Computed values

NaPb in P4/mmm
functional: DFT (PBE)
atomic volume: 29.1 Å³ per atom
lab value: NaPb (I41/acd): volume 31.04 Å³/atom (diffraction)

SrHg2As2 in I4/mmm
functional: DFT (PBEsol)
atomic volume: 24.4 Å³ per atom

Ti2SnSiO8 in Pmmm, at 16 GPa
functional: SevenNet-0 (machine-learned potential)
atomic volume: 10.0 Å³ per atom

InGaNAs in R3m, (0001) in-plane biaxial strain of +1.2%
functional: r2SCAN meta-GGA
atomic volume: 19.4 Å³ per atom

ordered W0.25Mo0.75N in P6_3mc, (0001) in-plane biaxial strain of -2%
functional: PET-MAD-S 1.6 (machine-learned potential)
atomic volume: 9.8 Å³ per atom

ordered AlP0.4As0.6 in R3m, (0001) in-plane biaxial strain of +1%
functional: PET-OMat-S (machine-learned potential)
atomic volume: 22.8 Å³ per atom

Cd3BeS2Se2 in P3m1
functional: PBEsol+U
atomic volume: 23.7 Å³ per atom

Cs2SnPbCl6 in P4/mmm, (001) in-plane biaxial strain of -1%
functional: PET-MAD-S 1.6+D3(BJ) (machine-learned potential)
atomic volume: 34.4 Å³ per atom

CoPtNi2Si4 in Pm
functional: DFT (PBE)
atomic volume: 12.9 Å³ per atom

FeSe in F-43m
functional: rev-vdW-DF2
remark: not the ground state
atomic volume: 18.1 Å³ per atom
lab value: FeSe (P4/nmm): volume 19.68 Å³/atom (293 K, diffraction)

K2Te in P63/mmc
functional: r2SCAN+rVV10
atomic volume: 36.8 Å³ per atom
lab value: K2Te (Fm-3m): volume 46.50 Å³/atom (diffraction)

TiAl (titanium aluminide) in P2/m
functional: r2SCAN meta-GGA
atomic volume: 16.1 Å³ per atom

B20 RuGe in P2_13
functional: DFT (PBE)
atomic volume: 14.6 Å³ per atom

Si2N2O in Cmc21, +1% uniaxial strain along [001]
functional: DFT (PBE)
atomic volume: 12.3 Å³ per atom
lab value: unstrained Si2N2O (Cmc21): volume 11.81 Å³/atom (diffraction)

L12 MgAg3 in Pm-3m, (001) in-plane biaxial strain of +1.5%
functional: DFT (PBEsol)
atomic volume: 17.1 Å³ per atom
lab value: unstrained MgAg3 (Pm-3m): volume 17.34 Å³/atom (diffraction)

GeS in P63mc
functional: vdW-DF-C09
atomic volume: 24.9 Å³ per atom
lab value: GeS (Pnma): volume 20.54 Å³/atom (diffraction)